Simulation summary

Within GGA-PBE, Ni_Ir in Al4CuIr [I422] (1 of 4 replaced) is found to have a lattice constant a of 6.052 Å, a lattice constant c of 4.969 Å, a mean distance from the doped site to its 10 nearest neighbours of 2.525 Å and a change in volume per atom of -1.571 %. Within GGA-PBEsol, TaRuSb [F-43m] is found to have a lattice constant a of 6.123 Å. As measured, it has a = 6.135 Å (experimental value quoted from Evers et al.). Within GGA-PBEsol, InAlN2 [R3m] is found to have a lattice constant a of 3.298 Å, a lattice constant c of 16.37 Å, a density of 5.485 g/cm³, a mean distance to the nearest neighbour of 1.951 Å and a shortest distance between two atoms of 1.862 Å. Within GGA-PBEsol, a (100) thin film of VLi2O2F (~9 Å thick, indexed on the ordered crystal's axes) is found to have a lattice constant a of 2.760 Å, a lattice constant b of 8.182 Å, a mean distance to the nearest neighbour of 1.910 Å and a height between the outermost atoms of 7.551 Å. AlTa3C2 MAX phase was studied in DFT-LDA, where its lattice constant a equals 3.064 Å and its lattice constant c equals 19.01 Å. In the lab, it shows a = 3.09, c = 19.135 Å (293 K, diffraction). Within rev-vdW-DF2, GeSb2Se2Te2 [R3m] is found to have a lattice constant a of 4.161 Å and a lattice constant c of 39.89 Å. Within GGA-PBEsol, HfTaNbC3 [Imm2] is found to have a lattice constant a of 3.176 Å, a lattice constant b of 4.495 Å and a lattice constant c of 9.531 Å. Within PBE+D3(BJ), ScNbN2Br2 [Pmm2] is found to have a lattice constant a of 3.498 Å, a lattice constant b of 4.008 Å, a lattice constant c of 8.501 Å, a density of 4.538 g/cm³, a mean distance to the nearest neighbour of 2.260 Å and a mean spacing of the layers of 8.501 Å. Within r2SCAN meta-GGA, a vanadium atom occupying a titanium lattice site in AlTi [C2/m] (1 of 18 replaced) is found to have a lattice constant a of 10.04 Å, a lattice constant b of 2.938 Å, a lattice constant c of 4.754 Å, a mean distance from the doped site to its 12 nearest neighbours of 2.811 Å and a change in volume per atom of -0.696 %. Within GGA-PBEsol, S substituting for N in W3GaN [Pm-3m] (14.3% S) is found to have a lattice constant a of 4.128 Å, a mean distance from the doped site to its 6 nearest neighbours of 2.231 Å and a change in volume per atom of 3.306 %. Within GGA-PBEsol, Ge substituting for Ga in Cu2MnGaTe4 [I-4] (1 in 4) is found to have a lattice constant a of 5.951 Å, a lattice constant c of 11.98 Å, a mean distance from the doped site to its 4 nearest neighbours of 2.658 Å and a change in volume per atom of 0.382 %. Pb substituting for Sb in Ge2InSbSe5 [P3m1] (1 in 4) was studied in rev-vdW-DF2, where its lattice constant a equals 3.976 Å, its lattice constant c equals 16.51 Å, its mean distance from the doped site to its 6 nearest neighbours equals 2.995 Å and its change in volume per atom equals 0.738 %. ReThB4 [Cmmm] was studied in r2SCAN meta-GGA, where its lattice constant a equals 7.480 Å, its lattice constant b equals 9.571 Å, its lattice constant c equals 3.738 Å, its density equals 11.45 g/cm³, its mean distance to the nearest neighbour equals 2.029 Å and its mean distance from Re to its 11 nearest neighbours equals 2.441 Å. Within r2SCAN meta-GGA, Li_Mg in GaLaMg [P31m] (1 of 9 replaced) is found to have a lattice constant a of 7.573 Å, a lattice constant c of 4.621 Å, a mean distance from the doped site to its 12 nearest neighbours of 3.273 Å and a change in volume per atom of -0.569 %. Within GGA-PBEsol, Zr3GeO8 [Cmmm] is found to have a lattice constant a of 6.702 Å, a lattice constant b of 6.722 Å and a lattice constant c of 6.328 Å. Bi substituting for Mo in WMoSTe3 [P3m1] (1 in 4) was studied in rVV10, where its lattice constant a equals 3.594 Å, its lattice constant c equals 13.72 Å, its mean distance from the doped site to its 6 nearest neighbours equals 2.930 Å and its change in volume per atom equals 5.233 %.